Simulation summary

A (021) slab of D0a MoNi₃ (no spin) was studied in r2SCAN+rVV10, where its work function equals 4.98 eV.

the strontium copper fluoride Sr₂CuF₆ (space group Cmce, no. 64) was studied in r2SCAN+rVV10, where its formation energy from the elements equals -3.46 eV per atom.

K2NiF4-type Ca₂SiO₄ was studied in r2SCAN, where its formation energy from the elements equals -3.17 eV per atom. Measurements on Ca2SiO4 (β (larnite), P21/c) find a formation enthalpy of -2255 kJ/mol (298.15 K).

CeZnSbO (space group P4/nmm) was studied in r2SCAN+rVV10, where its elongation of the crystal's equilibrium form equals 1, its ECS flatness equals 1.15, its weighted surface energy γ̄ (Wulff shape) equals 0.84 J/m², its E_f of a 5 nm nanoparticle equals -1.746 eV per atom, its sphericity of the equilibrium crystal shape equals 0.94 and its area fraction of {001} facets in the Wulff shape equals 0.0 %.

Nb₄NiGa intermetallic (space group P4/mcc, no. 124) was studied in r2SCAN, where its formation energy from the elements equals -0.24 eV per atom.

LiPt₇ intermetallic (space group Fm3̄m, no. 225) was studied in LDA, where its density equals 19.97 g cm⁻³, its energy relative to competing phases equals -37 meV/atom and its density of states at the Fermi level equals 1.07 per eV per atom.

A (010) slab of calcium aluminum oxide CaAl₂O₄ (space group P2₁/m, no. 11) was studied in HSE06, as a correction to r2SCAN, where its depth of the HSE06 conduction band minimum below the vacuum level equals -0.56 eV and its E_vac − E_VBM (HSE06) equals 6.32 eV.

Within r2SCAN, the zirconium cobalt copper germanide Zr₂CoCuGe₂ (space group P3m1, no. 156) is found to have a total magnetic moment per atom of 0.00 μB/atom.

the zirconium tin oxide ZrSn₁₅O₃₂ (space group Fmmm, no. 69) was studied in B3LYP, where its total magnetic moment per atom equals 0.00 μB/atom.

Within r2SCAN+DMFT at 600 K with a fixed double counting, Fe₄Pt₅Zn intermetallic (space group P4/mmm, no. 123) (double counting: fixed, kelvin: 600) is found to have a magnetic-ion character at the poorer band edge in DMFT, set to 0 if gapless or if a wide band determines the gap of 0.00 %.

the strontium zinc sulfide Sr₂ZnS₃ (space group Pnma, no. 62) was studied in r2SCAN+rVV10, where its volume equals 23.3 A^3/atom.

ordered Ba₀.₂₅Sr₀.₇₅ZrO₃ (space group Pm, no. 6) was studied in r2SCAN, where its shear modulus G equals 87 GPa and its Young's modulus of elasticity equals 220 GPa.

A (100) slab of lanthanum gold oxide La₃AuO (space group Pnma, no. 62) was studied in r2SCAN, where its work function equals 2.55 eV.

CaMnGeO₄ (space group Pnma, no. 62) was studied in HSE06, where its total magnetic moment per atom equals 0.00 μB/atom.

GaAl2N3 (space group Cm) was studied in r2SCAN, where its calculated band-gap energy equals 3.88 eV. When GaAl2N3 (alloy, P63mc) is measured, the band gap is 4.87 eV (film, optical transmittance and reflectance).

hafnon (HfSiO₄) (no spin) was studied in r2SCAN, where its formation energy from the elements equals -3.47 eV per atom. Measurements on HfSiO4 (I41/amd) find a formation enthalpy of -2050 kJ/mol (powder, 298 K, drop solution calorimetry).

Within HSE06+D3, the zirconium tin sulfide ZrSnS₃ (space group Pnma, no. 62) is found to have a volume of 22.5 A^3/atom. When it is measured, the volume is 23.63 Å³/atom (295 K, diffraction).

Mg-site Au in bismuth magnesium oxide Bi₂MgO₅ (space group Pbca, no. 61) was studied in a hydrogen-like model (on r2SCAN's band mass) (remark: a hydrogen-like estimate), where its donor energy level below the bottom of the conduction band equals 0.02 eV.

Within HSE06, In3GaSb4 (space group P-43m) is found to have a formation energy from the elements of -0.22 eV per atom.

the scandium hafnium tin antimonide Sc₂Hf₄SnSb (space group Amm2, no. 38) was studied in r2SCAN, where its formation energy from the elements equals -0.52 eV per atom.

A (001) slab of NiRh₁₄ intermetallic (space group P4₂/mnm, no. 136) was studied in r2SCAN, where its surface energy per unit area equals 1.97 J/m².

Within HSE06, the lead bismuth sulfide Pb₂Bi₂S₅ (space group Pnma, no. 62) is found to have a calculated band-gap energy of 1.75 eV.

The (10-12) surface of CrGe2 (space group P6222) (no spin) was studied in PBEsol, where its surface energy per unit area equals 1.39 J/m².

ZrMnPt₆ intermetallic (space group P4/mmm, no. 123) was studied in r2SCAN, where its shear modulus G equals 94 GPa and its Young's modulus of elasticity equals 247 GPa.

Within r2SCAN, a (101) slab of Ba₂MnGe₂O₇ (space group P4̄2₁m, no. 113) is found to have an ionization potential (IP) of 3.78 eV.

Within r2SCAN+rVV10, ordered Mg₀.₅Zn₀.₅O (space group R3̄m, no. 166) is found to have a formation energy from the elements of -2.31 eV per atom.

the cobalt gallium germanide Co₄GaGe₃ (space group R3, no. 146) was studied in r2SCAN, where its incompressibility equals 172 GPa.

Cu8InSn3S12 (space group P1) was studied in B3LYP, where its formation energy from the elements equals -0.46 eV per atom.

A (110) slab of CsSH (space group P2₁/m, no. 11) was studied in r2SCAN+rVV10, where its surface energy per unit area equals 0.16 J/m².

Within the study of a defect (r2SCAN, along one configuration coordinate), Ag-site Fe in Ag₂CuAsO₄ (space group P1, no. 1) is found to have a full width at half height of the defect luminescence band at 300 K of 0.33 eV and a HR factor of the defect of 8.0.

CdGa4Bi4S (space group R3m) was studied in r2SCAN+rVV10, where its total magnetic moment per atom equals 0.00 μB/atom.

YIn7Ga24O48 (space group Cm) was studied in B3LYP, where its volume equals 12.3 A^3/atom.